[r2SCAN] ScPb2NbO6 (Pmm2), -0.8% uniaxial strain along [010]: calculated band gap E_g = 2.70 eV; vs measured: unstrained ScPb2NbO6 (alloy, Pm-3m): band gap 3.2 eV (optical absorption edge)
[PBEsol] Mg3SSe2 (I-4m2, #119): calculated band gap E_g = 2.66 eV
[GW (G0W0 from PBE)] Ga3P2As (P3m1, #156), under 2 GPa: calculated band gap E_g = 1.84 eV
[r2SCAN+D3(BJ)] ordered SnS0.5Se1.5 (P-3m1, #164) (remark: doubtful: the k-points may have missed a band edge, or a crossing of bands): calculated band gap E_g = 0.99 eV
[r2SCAN+rVV10] MoSTe (R3m, #160): calculated band gap E_g = 0.60 eV
[PBEsol] ordered Sn0.5Si0.5O2 (Cmmm, #65), in the unit cell of GeSiO4: calculated band gap E_g = 4.23 eV
[PBEsol] TaWS2Se2, 2D sheet, uniaxial strain ε_yy = +1.6%, y in-plane and ⊥ shortest lattice vector: calculated band gap E_g = 0.00 eV
[PBE] ordered Si0.5Ge0.5 (Pm, #6): calculated band gap E_g = 0.31 eV; vs measured: Si0.5Ge0.5 (alloy, amorphous): optical gap 1.43 eV (film, hydrogenated a-Si,Ge:H, about 50 at.% Ge, magnetron sputtered, Tauc plot)